Simulation summary

Within PBEsol, PdPt2NiSi4 (Pm) is found to have an atomic volume of 14.1 Å^3/atom.
Within PET-OMat-S (machine-learned potential), Ni3Pb2 (R-3m) is found to have an atomic volume of 17.1 Å^3/atom.
Within PBEsol, NbZr3O8 (P-4m2) is found to have an atomic volume of 10.9 Å^3/atom.
filled skutterudite LaRu4P12 (-0.5% [001] uniaxial strain) was studied in PET-MAD-S 1.6 (machine-learned potential), where its atomic volume equals 15.5 Å^3/atom.
Within PBE, LaLuAl2O6 (Pmma) (-3.6% isotropic strain within the (010) plane) is found to have an atomic volume of 10.1 Å^3/atom.
Cs2Sn2Cl3Br3 (Pmm2) (-1.2% biaxial strain in the (001) plane) was studied in PET-OMAD-S (machine-learned potential), where its atomic volume equals 35.4 Å^3/atom.
rutile-type CaBr2 (P42/mnm) (at 3 GPa) was studied in PBE, where its atomic volume equals 31.5 Å^3/atom. In experiments on CaBr2 (Pnnm) at ambient pressure, the volume is 32.74 Å³/atom (diffraction).
TiTaRu2 (P4/mmm) (+1% [001] uniaxial strain) was studied in PBEsol, where its atomic volume equals 14.8 Å^3/atom.
Within PBEsol, In3AlSb4 (Cm) (+3% isotropic strain within the (010) plane) is found to have an atomic volume of 34.6 Å^3/atom.
KLaSn2O6 (P4/mmm) was studied in r²SCAN, where its atomic volume equals 13.4 Å^3/atom.
Within r²SCAN, LaCu2Si2 (I4/mmm) is found to have an atomic volume of 17.0 Å^3/atom.
Within MACE-MPA-0 (machine-learned potential), WCrB8 (C2/m) (+3.6% biaxial strain in the (001) plane) is found to have an atomic volume of 8.5 Å^3/atom.
CSi3 (P3m1) (+1% [0001] uniaxial strain) was studied in TPSS, where its atomic volume equals 14.7 Å^3/atom.
Within LDA, Al2AsSb (R3m) (+3% [11-20] uniaxial strain) is found to have an atomic volume of 25.9 Å^3/atom.
GaB3N2P2 (Cm) was studied in PBE+D3(BJ), where its atomic volume equals 12.0 Å^3/atom.
Si3GeTa2 (F222) was studied in PBE, where its atomic volume equals 16.6 Å^3/atom.
InGaTe2 (I222) was studied in PBE, where its atomic volume equals 31.2 Å^3/atom.
Within r²SCAN, delafossite CuInO2 (R-3m) (-1% [0001] uniaxial strain) is found to have an atomic volume of 13.7 Å^3/atom. Measurements on unstrained CuInO2 (R-3m) find a volume of 13.60 Å³/atom (diffraction).
Within SevenNet-0 (machine-learned potential), Ba2LaRuO6 (P-1) (-1% uniaxial strain along [100]) is found to have an atomic volume of 16.1 Å^3/atom. Measurements on unstrained Ba2LaRuO6 (P-1) find a volume of 15.59 Å³/atom (diffraction).
β-PbO2 (P42/mnm) was studied in WC, where its atomic volume equals 14.8 Å^3/atom. Experiment gives it a volume of 13.87 Å³/atom (diffraction).
TiCoCu (Imma) was studied in r²SCAN, where its atomic volume equals 12.5 Å^3/atom.
Ag2TaNbO6 (R3) (-1% isotropic strain within the (0001) plane) was studied in PET-OMat-S+D3(BJ) (machine-learned potential), where its atomic volume equals 12.2 Å^3/atom.
Within PW91, CdMg3SeTe3 (P4/mmm) is found to have an atomic volume of 26.3 Å^3/atom.
Within PBEsol, Tl3VSe4 (I-43m) is found to have an atomic volume of 28.1 Å^3/atom.